{"formula": "NbTaPdS6", "sg": "Cm", "case": "freestanding sheet, 1 ML", "xc": "PBE+D3(BJ)", "E_f [eV/atom]": -0.84}
{"formula": "Pb5Se4Te", "sg": "R-3m", "xc": "PET-OMat-S (machine-learned potential)", "E_f [eV/atom]": -0.53}
{"formula": "YSc2InN4", "sg": "I4/mmm", "xc": "PET-OMAD-S (machine-learned potential)", "E_f [eV/atom]": -1.39}
{"formula": "Ga2In2AsP3", "sg": "Fmm2", "xc": "PET-OMAD-S (machine-learned potential)", "E_f [eV/atom]": -0.27}
{"formula": "orthorhombic iron diselenide", "experimental value": "formation enthalpy -108.7 kJ/mol (powder, 298.15 K, assessed thermochemical data)", "xc": "r²SCAN+rVV10", "remark": "doubtful: it includes the strain energy of another functional's geometry", "E_f [eV/atom]": -0.34}
{"formula": "ordered AlP0.5As0.5", "sg": "R3m", "xc": "GGA-PBEsol", "E_f [eV/atom]": -0.50}
{"formula": "InNi2La2", "sg": "P4/mbm", "xc": "r²SCAN", "E_f [eV/atom]": -0.46}
{"formula": "Zr2TiNb3", "sg": "P-6m2", "xc": "r²SCAN", "E_f [eV/atom]": 0.20}
{"formula": "3R-niobium(IV) sulfide", "sg": "R3m", "experimental value": "NbS2 (phase not stated): formation enthalpy -356 kJ/mol, or -1.23 eV/atom (298.15 K)", "xc": "r²SCAN+D3(BJ)", "E_f [eV/atom]": -1.28}
{"formula": "PtHfSe3Te", "sg": "Pm", "case": "freestanding sheet, 1 ML", "xc": "rev-vdW-DF2", "E_f [eV/atom]": -0.64}
{"formula": "ordered NbAs0.625P0.375", "sg": "P1", "xc": "LDA", "remark": "doubtful: it includes the strain energy of another functional's geometry", "E_f [eV/atom]": -0.87}
{"formula": "ordered Hf0.5Ti0.5O2", "sg": "P21/m", "experimental value": "HfTiO4 (orthorhombic alpha-PbO2 type, disordered, Pbcn): formation enthalpy -2034 kJ/mol (powder, 298 K, oxide-melt solution calorimetry with tabulated oxide enthalpies)", "xc": "GGA-PBEsol", "E_f [eV/atom]": -3.27}
{"formula": "Si7Ge3CSn3", "sg": "Cm", "xc": "PET-MAD-S 1.6 (machine-learned potential)", "E_f [eV/atom]": 0.20}
{"formula": "BiSbSTe2", "sg": "R3m", "xc": "PBE+D3(BJ)", "E_f [eV/atom]": -0.27}
{"formula": "SnSi2", "sg": "Cm", "xc": "r²SCAN", "remark": "doubtful: it includes the strain energy of another functional's geometry", "E_f [eV/atom]": 0.14}
{"formula": "SnCuAg", "sg": "I4/mmm", "xc": "GGA-PBEsol", "E_f [eV/atom]": 0.01}
{"formula": "Sn2TaS5Se", "sg": "Cm", "xc": "PET-OMAD-S (machine-learned potential)", "remark": "doubtful: it includes the strain energy of another functional's geometry", "E_f [eV/atom]": -0.60}
{"formula": "Ni3Pd2Co", "sg": "Amm2", "xc": "MACE-MPA-0 (machine-learned potential)", "E_f [eV/atom]": 0.03}
{"formula": "barium disulfide", "sg": "C2/c", "xc": "PET-MAD-S 1.6 (machine-learned potential)", "E_f [eV/atom]": -1.73}
{"formula": "Ti2NCl", "sg": "P-3m1", "xc": "GGA-PBEsol", "E_f [eV/atom]": -1.42}
{"formula": "PtTiS3Te", "case": "freestanding sheet", "xc": "GGA-PBEsol", "E_f [eV/atom]": -0.74}
{"formula": "PdSeS", "sg": "Pca21", "xc": "vdW-DF-C09", "remark": "doubtful: it includes the strain energy of another functional's geometry", "E_f [eV/atom]": -0.32}
{"formula": "Pb7S6Se", "sg": "R-3m", "xc": "SCAN", "remark": "doubtful: it includes the strain energy of another functional's geometry", "E_f [eV/atom]": -0.59}
{"formula": "Al12MoWZr2", "sg": "Pmmm", "xc": "LAK", "remark": "doubtful: it includes the strain energy of another functional's geometry", "E_f [eV/atom]": -0.37}
{"formula": "ordered Mo2.5W0.5Re", "sg": "P-4m2", "xc": "SevenNet-0 (machine-learned potential)", "E_f [eV/atom]": -0.12}
{"formula": "tetragonal perovskite strontium zirconium oxide", "experimental value": "SrZrO3 (Pnma): formation enthalpy -1767.3 kJ/mol (298 K)", "xc": "MACE-MPA-0 (machine-learned potential)", "E_f [eV/atom]": -3.39}
{"formula": "lead(II) metasilicate", "sg": "Cm", "experimental value": "PbSiO3 (P2/c): formation enthalpy -1145 kJ/mol, or -2.373 eV/atom (298.15 K, critical evaluation of thermochemical measurements)", "xc": "SevenNet-l3i5 (machine-learned potential)", "E_f [eV/atom]": -1.83}
{"formula": "wurtzite gallium mononitride", "sg": "P63mc", "experimental value": "formation enthalpy -37.7 kcal/mol, or -0.817 eV/atom (N2 equilibrium pressure)", "xc": "GGA-PBEsol", "E_f [eV/atom]": -0.59}
{"formula": "SnZrS2Se2", "sg": "P2/m", "xc": "PBE+D3(BJ)", "E_f [eV/atom]": -0.94}
{"formula": "Sn6VNb5Y", "sg": "Cmm2", "xc": "PET-OMAD-S (machine-learned potential)", "E_f [eV/atom]": -0.35}
{"formula": "SnSiGe2", "sg": "Pmn21", "xc": "GGA-PBEsol", "E_f [eV/atom]": 0.05}
{"formula": "TiSnPb2O6", "sg": "I4/m", "xc": "GGA-PBE", "E_f [eV/atom]": -1.84}